{"compound": "monoclinic AgNbSiO₅", "space_group": "Cc", "method": "DD-r2SCANH with spin-orbit coupling", "computed bandgap [eV]": 4.70}
{"compound": "monoclinic rhodium ditelluride", "space_group": "C2/m", "method": "PET-OMAD", "MLIP-predicted thermal pressure coefficient αK_T at 300 K [MPa/K]": 2.80}
{"compound": "rhombohedral Li₃MgPd₂Ge₂", "space_group": "R3m", "method": "DFT (r2SCAN)", "formation energy from the elements [eV per atom]": -0.54}
{"compound": "Heusler Ru₂TiAl", "space_group": "Fm-3m", "method": "DFT (r2SCAN)", "net spin moment [μ_B/atom]": 0.00}
{"compound": "rhombohedral Ba₄Cu₇Si₃P₁₃", "space_group": "R3c", "method": "DFT (r2SCAN)", "net spin moment [μ_B/atom]": 0.00}
{"compound": "tetragonal HfBeB", "space_group": "I4₁md", "method": "PBEsol with the coupling to phonons", "electronic heat capacity coefficient γel [mJ/(mol K²)]": 4.03}
{"compound": "trigonal SrMg₂P₂", "space_group": "P-3m1", "method": "DFT (r2SCAN)", "formation energy from the elements [eV per atom]": -1.16}
{"compound": "hexagonal Ca₇Mg₆Si₁₄", "space_group": "P6/mmm", "method": "DFT (r2SCAN)", "fraction of incident solar radiation absorbed by a flat surface [%]": 55, "−Re(ε)/Im(ε) at a wavelength of 555 nm": 0.00, "spectral reflectance at 555 nm [%]": 42, "daylight transmittance at a film thickness of 10 nm [%]": 27, "absolute reflectance anisotropy between polarizations at 555 nm [points]": 16, "middle principal plasma frequency normalised by the highest": 0.31}
{"compound": "Li3Pd2", "space_group": "R-3m", "method": "DFT (PBEsol)", "formation energy from the elements [eV per atom]": -0.32}
{"compound": "orthorhombic ThSiS", "space_group": "Imm2", "method": "DFT (r2SCAN)", "net spin moment [μ_B/atom]": 0.00}
{"compound": "tetragonal Ni₅Be₃H", "space_group": "P4/mmm", "method": "DFT (r2SCAN)", "density [g cm⁻³]": 7.13, "energy above the convex hull of competing phases [meV per atom]": 7, "E_coh per atom [eV per atom]": 4.42, "total DOS at the Fermi energy [per eV per atom]": 0.36}
{"compound": "monoclinic RuRhSb₂", "space_group": "P2₁/m", "method": "DFT (r2SCAN)", "atomic volume [A^3/atom]": 18.6}
{"compound": "L21 Pd₂HfIn", "method": "r2SCAN, for the best-conducting or the mean polarisation", "lowest plasmon energy (best-conducting or mean polarization) [eV]": 13.08}
{"compound": "monoclinic YBi₂O₃Cl₃", "space_group": "P2₁/m", "method": "r2SCAN+D4", "density [g cm⁻³]": 6.62, "energy above the convex hull of competing phases [meV per atom]": 7}
{"compound": "pyrite-type SiAs2", "space_group": "Pa-3", "method": "DFT (r2SCAN)", "formation energy from the elements [eV per atom]": 0.03, "measured": "SiAs2 (Pbam): formation enthalpy -11.1 kJ/mol (298 K, direct synthesis drop calorimetry)"}
{"compound": "tetragonal PbBi", "space_group": "P4/mmm", "method": "DFT (r2SCAN)", "formation energy from the elements [eV per atom]": 0.07}
{"compound": "half-Heusler TiRhSb", "space_group": "F-43m", "method": "r2SCAN+rVV10", "atomic volume [A^3/atom]": 18.8}
{"compound": "tetragonal Na₂La₂Sb₂O", "space_group": "I4/mmm", "method": "DFT (r2SCAN)", "density [g cm⁻³]": 4.62, "E_coh per atom [eV per atom]": 4.07, "total DOS at the Fermi energy [per eV per atom]": 0.171}
{"compound": "Li2MgSi", "space_group": "F-43m", "method": "DFT (r2SCAN)", "density [g cm⁻³]": 1.72, "E_coh per atom [eV per atom]": 2.65}
{"compound": "HfReSi", "space_group": "P-62m", "method": "DFT (r2SCAN)", "fraction of incident solar radiation absorbed by a flat surface [%]": 52, "−Re(ε)/Im(ε) at a wavelength of 800 nm": 0.00, "spectral reflectance at 800 nm [%]": 46, "daylight transmittance at a film thickness of 10 nm [%]": 16}
{"compound": "tetragonal Tl₂MgSe₄", "space_group": "I-4", "method": "r2SCAN+rVV10", "net spin moment [μ_B/atom]": 0.00}
{"compound": "rock-salt lead monotelluride", "system": "temperature: 300", "method": "Boltzmann equation in PET-OMAD, on a structure that the potential relaxed and DFT didn't", "mean phonon thermal conductivity κph at 300 K from the Peierls-Boltzmann equation with a learned interatomic potential [W/(m K)]": 2.57, "κph at 300 K along the most thermally conductive direction, from the BTE using a machine learning potential (MLP) [W/(m K)]": 2.57, "lowest directional lattice thermal conductivity at 300 K from the Boltzmann transport equation with a machine-learning interatomic potential [W/(m K)]": 2.57, "anisotropy factor κ_lat(max)/κ_lat(min) at T = 300 K from the BTE with MLIP force constants": 1.00, "average isotopically pure lattice thermal conductivity at 300 K (BTE, machine-learning potential) [W/(m K)]": 2.57, "average fractional linewidth Γ/ω at T = 300 K from the phonon BTE with an ML potential [%]": 5.4, "measured": "thermal conductivity 2 W/(m K) (300 K)"}
{"compound": "hexagonal Ni₃Ga₂Ge", "space_group": "P6/mmm", "method": "DFT (r2SCAN)", "density [g cm⁻³]": 7.75, "E_coh per atom [eV per atom]": 4.24, "total DOS at the Fermi energy [per eV per atom]": 0.533}
{"compound": "orthorhombic NbPSe", "space_group": "Immm", "method": "DFT (r2SCAN)", "formation energy from the elements [eV per atom]": -0.83}
{"compound": "K2BaBr4", "space_group": "I-42d", "method": "r2SCAN, of the electrons alone, at long wavelengths", "Δn": 0.011, "index of refraction (n)": 1.729}
{"compound": "hexagonal ThPdSn", "space_group": "P-62m", "method": "DFT (r2SCAN)", "atomic volume [A^3/atom]": 24.5}
{"compound": "monoclinic zirconium tritelluride", "space_group": "P2₁/m", "method": "DFT (r2SCAN)", "transport spin polarisation Pt (negative for minority spin) [%]": 0.0, "minimum directional plasma frequency [eV]": 0.94, "maximum directional plasma frequency ωp,max [eV]": 6.08, "ρλ product [10⁻¹⁶ Ω m²]": 29.2, "resistivity times electron mean free path along the axis where the product is smallest [10⁻¹⁶ Ω m²]": 14.0, "resistivity–mean free path product along the least favorable axis [10⁻¹⁶ Ω m²]": 228.3}
{"compound": "CsRhPt3P2", "space_group": "P4/nmm", "method": "DFT (r2SCAN)", "net spin moment [μ_B/atom]": 0.00}
{"compound": "BaZn8S9", "space_group": "P-4m2", "method": "DFT (r2SCAN)", "atomic volume [A^3/atom]": 20.4}
{"compound": "trigonal KTaW₂O₉", "space_group": "P3m1", "method": "DFT (r2SCAN)", "electronic dielectric constant": 5.13, "lowest optical phonon frequency [cm^-1]": 125, "highest Γ-point phonon frequency including LO–TO splitting [cm^-1]": 1018, "largest principal refractive index": 2.30, "max. principal BEC of Ta [e]": 8.77}
{"compound": "orthorhombic NaAlTe₂", "space_group": "Pna2₁", "method": "r2SCAN+rVV10", "orientation-averaged dn/dp [10⁻³ per GPa]": 116.07, "max. stress optical coefficient (SOC) [per TPa]": 75.8, "maximum acousto-optical figure of merit n⁶p²/(ρv³) for longitudinal sound waves [10⁻¹⁵ s³/kg]": 121.5, "largest Brillouin scattering figure of merit n⁷p²/ρv [10⁻⁹ m² s/kg]": 1492.8}
{"compound": "orthorhombic AgHg₂Te₂I", "space_group": "Imm2", "method": "HSE06+D3", "formation energy from the elements [eV per atom]": -0.17}